DFT results

formula  space group  functional  remark  result  experiment
MnNi2 intermetallic  Immm, No. 71  r2SCAN  -  highest magnetic moment on any atom 3.50 Bohr magnetons; μ0M 0.00 T; spin polarization ratio at the Fermi energy (absolute value) 0.00 %  -
Ni3TiTe5  P63mc  r²SCAN+rVV10  the magnetic order is undecided  highest magnetic moment on any atom 0.59 Bohr magnetons; μ0M 0.00 T; spin polarization ratio at the Fermi energy (absolute value) 0.00 %; E(lowest non-FM order) − E(FM) -1 meV per magnetic atom  -
Ag3RuCl6  C2/m  r²SCAN+rVV10  -  highest magnetic moment on any atom 0.70 Bohr magnetons; μ0M 0.00 T; E(lowest non-FM order) − E(FM) -5 meV per magnetic atom  -
yttrium ruthenium oxide (Y2RuO6)  Pbca, No. 61  r2SCAN  -  highest magnetic moment on any atom 0.90 Bohr magnetons; μ0M 0.00 T; E(lowest non-FM order) − E(FM) -12 meV per magnetic atom  -
barium iridium oxide (Ba3IrO6)  P63/mmc, No. 194  r2SCAN  the magnetic order is undecided  highest magnetic moment on any atom 1.14 Bohr magnetons; μ0M 0.00 T  -
magnesium nickel palladium telluride (MgNi2Pd9Te2)  C2/m, No. 12  r2SCAN  the magnetic order is undecided  highest magnetic moment on any atom 1.15 Bohr magnetons; μ0M 0.12 T; spin polarization ratio at the Fermi energy (absolute value) 25 %  -
Heusler Co2FeGe  Fm-3m  revTPSS  -  highest magnetic moment on any atom 2.91 Bohr magnetons; μ0M 1.48 T; spin polarization ratio at the Fermi energy (absolute value) 35 %; E(lowest non-FM order) − E(FM) 108 meV per magnetic atom  saturation moment per atom = 1.525 μB (polycrystal, magnetometry)
VCr2Cu intermetallic  P4mm, No. 99  r2SCAN  the magnetic order is undecided  highest magnetic moment on any atom 2.76 Bohr magnetons; μ0M 0.00 T; spin polarization ratio at the Fermi energy (absolute value) 0.00 %  -
zinc chromium sulfide (Zn2CrS4)  P21/m, No. 11  r²SCAN+rVV10  the magnetic order is undecided  highest magnetic moment on any atom 2.84 Bohr magnetons; μ0M 0.26 T; E(lowest non-FM order) − E(FM) 0.0 meV per magnetic atom  -
potassium chromium selenide (K2CrSe3)  C2/c, No. 15  r²SCAN+rVV10  the magnetic order is undecided  highest magnetic moment on any atom 2.22 Bohr magnetons; μ0M 0.14 T; E(lowest non-FM order) − E(FM) 3 meV per magnetic atom  -
Fe3TeI5  Cm  r²SCAN+U+rVV10  the magnetic order is undecided  highest magnetic moment on any atom 3.69 Bohr magnetons; μ0M 0.04 T; E(lowest non-FM order) − E(FM) -62 meV per magnetic atom  -
magnesium vanadium oxide (Mg3V2O5)  Immm, No. 71  r²SCAN+U  -  highest magnetic moment on any atom 2.18 Bohr magnetons; μ0M 0.00 T; E(lowest non-FM order) − E(FM) -256 meV per magnetic atom  -
AuAl2TiS5  P3m1  r²SCAN+rVV10  the magnetic order is undecided  highest magnetic moment on any atom 0.53 Bohr magnetons; μ0M 0.05 T; spin polarization ratio at the Fermi energy (absolute value) 59 %; E(lowest non-FM order) − E(FM) 0.0 meV per magnetic atom  -
Co2PtCu2 intermetallic  P4/mmm, No. 123  r2SCAN  the magnetic order is undecided  highest magnetic moment on any atom 2.10 Bohr magnetons; μ0M 0.78 T; spin polarization ratio at the Fermi energy (absolute value) 52 %; E(lowest non-FM order) − E(FM) 0.0 meV per magnetic atom  -
strontium manganese oxide (Sr3MnO5)  P4/mmm, No. 123  r²SCAN+U  -  highest magnetic moment on any atom 2.53 Bohr magnetons; μ0M 0.00 T; E(lowest non-FM order) − E(FM) -66 meV per magnetic atom  -
Co3NiCu6 intermetallic  R3m, No. 160  r2SCAN  the magnetic order is undecided  highest magnetic moment on any atom 1.99 Bohr magnetons; E(lowest non-FM order) − E(FM) -2 meV per magnetic atom  -
magnesium chromium carbide (Mg2Cr5C3)  R3m, No. 160  r2SCAN  -  highest magnetic moment on any atom 2.03 Bohr magnetons; μ0M 0.19 T; spin polarization ratio at the Fermi energy (absolute value) 5 %  -
SrMoFe intermetallic  Imma, No. 74  r2SCAN  -  highest magnetic moment on any atom 3.02 Bohr magnetons; μ0M 0.00 T; spin polarization ratio at the Fermi energy (absolute value) 0.00 %; E(lowest non-FM order) − E(FM) -112 meV per magnetic atom  -
potassium copper chloride (K2CuCl4)  P42/mnm, No. 136  r²SCAN+U  -  highest magnetic moment on any atom 0.55 Bohr magnetons; μ0M 0.00 T; E(lowest non-FM order) − E(FM) -6 meV per magnetic atom  -
YMn3O5  P63/mmc  r²SCANh  -  highest magnetic moment on any atom 4.01 Bohr magnetons; μ0M 0.00 T; E(lowest non-FM order) − E(FM) -62 meV per magnetic atom  -
Rh3B7O13Br  F-43c, No. 219  r2SCAN  -  highest magnetic moment on any atom 0.58 Bohr magnetons; μ0M 0.00 T; E(lowest non-FM order) − E(FM) -194 meV per magnetic atom  -
lithium technetium oxide (LiTcO3)  R3c, No. 161  r2SCAN  -  highest magnetic moment on any atom 0.92 Bohr magnetons; μ0M 0.00 T; spin polarization ratio at the Fermi energy (absolute value) 0.00 %; E(lowest non-FM order) − E(FM) -56 meV per magnetic atom  -
strontium vanadium antimonide (Sr5VSb4)  P1, No. 1  r2SCAN  the magnetic order is undecided  highest magnetic moment on any atom 1.63 Bohr magnetons; μ0M 0.01 T  -
TiNb2Fe6Sn3 intermetallic  Immm, No. 71  r2SCAN  -  highest magnetic moment on any atom 2.14 Bohr magnetons; μ0M 0.00 T; spin polarization ratio at the Fermi energy (absolute value) 0.00 %  -